Computed values

r2SCAN+D3(BJ) gives CdPSe3 [R-3, rhombohedral] a bulk elastic modulus of 28 GPa.

mBJ gives perovskite barium stannate a calculated largest energy gap near the Fermi level of 2.606 eV and a calculated gap between the highest occupied and lowest unoccupied levels of 2.606 eV. Measurements on it find a band gap of 3.1 eV (perovskite).

PBEsol gives A15 SnTa3 a formation energy from the elements of -0.08 eV per atom.

PBE predicts that the (11-20) CuNiCo surface [P3m1, trigonal] (6.3 Å film) has a surface energy per unit area of 2.03 J/m².

PBE predicts that a fluorine atom occupying an oxygen lattice site (F_O) (next to 2 Ru and 1 W) in RuWO4 [Cmmm, orthorhombic] (under -2% of biaxial strain in the (010) plane ({110} on the underlying tetragonal axes), 1 in 16) has a DOS within ~0.4 eV of EF of 0.433 states/eV per atom.

PET-OMAD-S (machine-learned potential) gives Pb2Be2As3P [R3m, rhombohedral] a C44 of 21.47 GPa and a maximum phonon frequency at Γ (simulation cell) of 481.2 cm-1.

PBEsol gives an indium atom occupying a tin lattice site (In_Sn) in ordered Sn0.5Ge0.5O2 [Pmn21, orthorhombic] (1 in 4) a lattice parameter a of 3.072 Å, a length of lattice vector b of 9.322 Å, a cell length c of 4.591 Å, a ⟨dNN⟩ (dopant site, 6-fold coordination) of 2.118 Å and a change in cell volume per atom of 1.533 %.

PBE predicts that Al substituting for Rh (site 1 of 2) in Rh3IrO8 [C2/m] (1 in 6) has a ΔE_sub of -4.95 eV.

HSE06@PBE predicts that a sheet of 2H-MoTe2 [P63/mmc] (2 layers) has an IP of 4.90 eV. When MoTe2 (P63/mmc) is measured, the ionisation energy is 4.9 eV ((0001) face, photoemission).

PBEsol gives B2 CoFe [Pm-3m] a DOS within ~0.2 eV of EF of 0.723 states/eV per atom, an average Fermi velocity of 3.386 10⁵ m/s, a spin polarisation in the vicinity of the Fermi level of -60.31 % and a largest local magnetic moment (spin contribution) of 2.776 Bohr magnetons. Measurements on it find an ordered moment of 2.8 μB (for Fe, ordered alloy, approximate, neutron diffraction and magnetization).

PBEsol predicts that α-lithium aluminate [R-3m, rhombohedral] has a volume of 8.0 Å^3/atom. When LiAlO2 (P41212) is measured, the volume is 10.52 Å³/atom (diffraction).

LDA gives Ag substituting for Sn (site 3 of 3) in CuSn3O4 [P4mm] (1 in 12) (remark: doubtful: it includes the strain energy of another functional's geometry) a ΔE_sub of 2.59 eV.

rigid-ion Morse (force field) gives the (100) GeTiO4 surface [Cmmm, orthorhombic] (6.5 Å film) a surface energy per unit area of 1.71 J/m².

PBE+rVV10L predicts that TaWTiC3 [I4mm, tetragonal] has a DOS within ~0.4 eV of EF of 0.328 states/eV per atom.

PBE predicts that the (001) orthorhombic diiron nitride surface (7.1 Å film) has a magnetic moment per atom of 1.17 μ_B/atom.

HSE06@PBE predicts that a 2D sheet of 3R-molybdenum disulfide [R3m, rhombohedral] (1 layer) has an IP of 6.14 eV. In experiments on MoS2 (2H monolayer, P63/mmc), the ionisation energy is 6.02 eV (monolayer, UPS).

MACE-MPA-0 (machine-learned potential) gives the (100) ordered RuGe0.5Si0.5 surface [P21, monoclinic] (14.4 Å film) a surface energy per unit area of 1.74 J/m².

PBEsol gives the (11-20) AlScCTe surface [R3m, rhombohedral] (15.2 Å film) an IP of 4.57 eV.

PET-OMAD-S+D3(BJ) (machine-learned potential) gives MoSeTe [P63mc, hexagonal] a volume of 20.6 Å^3/atom.

PET-OMat-S (machine-learned potential) predicts that a tungsten atom occupying a niobium lattice site (W_Nb) in niobium phosphide [I41md, tetragonal] (1 in 18) has a ΔE_sub of 1.12 eV.

HSE06@PBE gives boron arsenide [P-6m2, hexagonal] a calculated E_gap of 0.88 eV. In experiments on BAs (zincblende, F-43m), the band gap is 1.82 eV.

r2SCAN gives the (11-20) GaInPSb surface [P3m1, trigonal] (6.4 Å film) a calculated E_gap of 0.51 eV.

r2SCAN predicts that the (001) ytterbium telluride surface [Fm-3m, cubic] (9.3 Å film) (remark: 4f levels left out) has an electron affinity (EA) of 2.78 eV.

PBE gives SnGeSTe [Cm, monoclinic] a formation energy from the elements of -0.23 eV per atom.

r2SCAN gives B2AsN [P-4m2, tetragonal] a ΘD (elastic) of 952.5 K.

PBE predicts that the (110) surface of RuNiAl2 [P4/mmm] (6.3 Å film) (remark: doubtful: it includes the strain energy of another functional's geometry) has a surface energy per unit area of 1.90 J/m².

r2SCAN gives the (11-20) Hf4C3N surface [R-3m, rhombohedral] (6.6 Å film) a calculated E_gap of 0.00 eV.

GFN1-xTB (tight binding) gives ordered Ge0.25Si0.75 [Cm, monoclinic] a GH of 43.32 GPa, an isotropic Young's modulus in the Voigt–Reuss–Hill (VRH) scheme of 110.4 GPa, a ν_VRH of 0.274, a vL (polycrystal) of 6.940 km/s, a transverse elastic wave velocity in the polycrystal of 3.871 km/s and a ΘD (elastic) of 454.4 K.

rVV10 predicts that the (110) surface of L10 NiFe [P4/mmm] (10.7 Å film) has a workfunction of 4.85 eV.

MACE-MPA-0 (machine-learned potential) predicts that trigonal iron thiogallate (remark: doubtful: it includes the strain energy of another functional's geometry) has a formation energy from the elements of -0.53 eV per atom.

PET-MAD-S 1.6 (machine-learned potential) predicts that LaSr [P-6m2, hexagonal] (remark: without LO-TO splitting) has a maximum zone-center phonon frequency (no LO-TO splitting) of 103 cm-1.

LDA predicts that the (11-20) CuSi2P3 surface [P3m1, trigonal] (3.8 Å film) (remark: doubtful: it includes the strain energy of another functional's geometry) has a surface energy per unit area of 0.73 J/m².